Computed values

compound	symmetry	system	method	remark	cell volume per atom [Å3/atom]	lab value
Fe1 In1 O3	R32, No. 155	-	PBE	-	11.8	Fe1 In1 O3 (P63/mmc): volume 11.67 Å³/atom (296 K, diffraction)
Ti6VC2N5	R3m	+1% biaxial strain in the (0001) plane	PBEsol	-	9.5	-
LaThRu6B4	P6/mmm	-3% biaxial strain in the (10-10) plane	PBEsol	-	12.8	-
InAlAsSb	P3m1	-	PBEsol	-	28.5	-
O4 Sn1 Zr1	P-3m1, No. 164	+0.75% biaxial strain in the (0001) plane	PBE+D3(BJ)	-	14.0	-
Ge1 Si2 Sn1	P-4m2, No. 115	-3% uniaxial strain along [001]	r²SCAN	-	23.9	-
Al5 As2 P3	R3m, No. 160	+2% uniaxial strain along [0001]	PBE	-	22.2	-
Ca2Cd2AlAs	P-6	-1% biaxial strain in the (0001) plane	PET-OMat-S (machine-learned potential)	-	24.0	-
NaCl-type magnesium telluride	-	+1.5% biaxial strain in the (001) plane	r²SCAN	-	26.9	unstrained MgTe (P63mc): volume 33.00 Å³/atom (diffraction)
Al2GeSiO7	Cm	-0.75% biaxial strain in the (001) plane	rigid-ion Morse (force field)	-	10.2	-
Cd1 Ge1 S2	I4/mcm, No. 140	-	PET-MAD-S 1.6 (machine-learned potential)	doubtful: it relaxed to a cell whose proportions differ from the given one's by over 8%	29.6	-
RuIr	Cmmm	-	PET-OMat-S (machine-learned potential)	-	14.7	-